crystal & symmetry & system & method & remark & result & experiment \\
\hline
orthorhombic LaGaO3 & Pnma & -1.5% biaxial strain in the (001) plane & r²SCAN & - & theoretical band gap 4.34 eV & unstrained LaGaO3 (Pnma): band gap = 4.4 eV \\
ZrSnO4 & I41md & - & M06-SX & - & theoretical smallest direct gap 4.726 eV & - \\
ZnCdMg$_2$TeSe$_3$ & Pmm2, #25 & - & r²SCAN & - & theoretical band gap 1.89 eV & - \\
IrLa$_2$Ba & R3m, #160 & - & MACE-MPA-0 (machine-learned potential) & - & elastic constant C44 7.67 GPa; Poisson's ratio (Hill average) 0.289; longitudinal speed of sound in a polycrystal 2.434 km/s; transverse speed of sound in a polycrystal 1.325 km/s; elastic Debye temperature 127.8 K & - \\
CuS$_3$SnY & Ama2 & - & r²SCAN & - & bulk modulus 43 GPa & - \\
NaLi3Sn2O6 & P1 & - & r²SCAN & - & highest zone-centre vibration of the computed cell 694.2 cm⁻¹ & - \\
ZrTiAgCu & P4mm & - & r²SCAN & - & density of states within about 0.4 eV of the Fermi level 0.579 states/eV per atom; highest zone-centre vibration of the computed cell 271.8 cm⁻¹; energy of mixing from Ti2AgCu and Zr2AgCu in the P4mm structure 16.16 meV/atom & - \\
AuCs$_5$Br$_4$ & I4/mmm, #139 & - & PET-OMat-S (machine-learned potential) & - & bulk modulus 10 GPa & - \\
NiSnO3 & R-3 & -0.75% uniaxial strain along [11-20] & GGA-PBEsol & - & lowest optical phonon at the zone centre (negative if imaginary) 139.3 cm⁻¹ & - \\
Ga$_5$P$_4$Sb & Imm2, #44 & - & SG4 & doubtful & electron effective mass 0.30 m_e & - \\
MgTl$_2$GeS$_4$ & I-42m, #121 & - & DFT-LDA & - & theoretical band gap 0.42 eV & - \\
Ra$_4$SbP$_3$H$_4$ & R3m, #160 & - & GGA-PBEsol & - & electron effective mass 0.52 m_e & - \\
Mg$_2$Mn$_3$STe$_4$ & R3m, #160 & - & GGA-PBEsol & not the ground state & largest spin moment on one atom 4.394 μB & - \\
sphalerite-type CdTe & - & - & r2SCAN+rVV10 & - & volume 34.7 Å³/atom & volume = 34.01 Å³/atom (diffraction) \\
Ga2PbBr6 & R3 & -1.5% biaxial strain in the (0001) plane & HSE06+D3 & - & theoretical band gap 3.50 eV & - \\
Ag$_4$Cl$_3$Br & I-42m, #121 & uniaxially strained by +1.5% along [001], zero transverse strain & r²SCAN & - & energy relative to the unstrained cell 0.650 meV/atom; uniaxial stress, positive in tension 0.508 GPa & - \\
AlPt$_4$Ti & Cmmm, #65 & - & r2SCAN+SOC & - & volume 15.0 Å³/atom & - \\
HfZrN$_2$ & Pmmn, #59 & - & r²SCAN & - & electron-phonon coupling constant λ 0.864; electrons' mean free path at 300 K 4.434 nm & - \\
Ti$_2$NbTaC$_2$ & P3m1, #156 & - & r²SCAN & - & formation energy -0.70 eV/atom & - \\
LaBa$_3$O$_4$ & C2/m, #12 & -4.5% (001) biaxial strain & DFT-LDA & - & theoretical band gap 0.00 eV & - \\
thortveitite-type Mg$_2$P$_2$O$_7$ & - & - & DD-RSH-CAM & - & theoretical band gap 10.13 eV & - \\
CuAu-ordered InCuTe$_2$ & P-4m2, #115 & - & PET-OMAD-S (machine-learned potential) & without LO-TO splitting & highest zone-center phonon 176 cm-1 & - \\
BiLa$_3$Sc$_4$O$_{12}$ & P1, #1 & +2% biaxial strain parallel to (001), zero out-of-plane strain & r²SCAN & doubtful: two programs disagree under PBEsol & energy relative to the unstrained cell 9.563 meV/atom & - \\
NbHf$_3$TiTaSi$_4$ & Pm, #6 & - & GGA-PBEsol & - & density of states within about 0.4 eV of the Fermi level 0.520 states/eV per atom; shear modulus (Hill average) 115.7 GPa; Young's modulus (Hill average) 283.9 GPa; highest zone-centre vibration of the computed cell 458.9 cm⁻¹; energy of mixing from TaTiNb4Si4 and TaTiHf4Si4 in the P4/m structure -4.037 meV/atom; Poisson's ratio (Hill average) 0.226 & - \\
Ti2Co & I4/mmm & at 8 GPa & HISS & - & lowest optical phonon at the zone centre (negative if imaginary) 253.8 cm⁻¹ & - \\
SrCaAl4O8 & F-43m & - & r²SCAN & - & static dielectric constant 10.2 & - \\
W2MoS6 & Cm & -1.2% biaxial strain in the (001) plane & HSE06+D3(BJ) & - & theoretical smallest direct gap 2.019 eV; energy relative to the unstrained cell 3.008 meV/atom; mean in-plane stress, positive in tension -2.473 GPa & - \\
Pb$_2$Cd$_4$Se$_5$Te & P3m1, #156 & under 0.5 GPa pressure & SevenNet-0 (machine-learned potential) & - & volume 33.6 Å³/atom & - \\
Cr$_2$MnTe$_4$ & P-1, #2 & - & HSE & - & formation energy -0.56 eV/atom & - \\
Ni$_2$RuW & P4/mmm, #123 & - & WC & doubtful & mean Fermi velocity 2.661 10⁵ m/s & - \\
Cs2NaInI4 & P2/m & - & HSE & - & theoretical band gap 3.43 eV & - \\
InCuAgY & F-43m, #216 & with the lattice vectors of ScAgCuIn & DFT-LDA & - & density of states within about 0.2 eV of the Fermi level 0.300 states/eV per atom; mean Fermi velocity 7.377 10⁵ m/s & - \\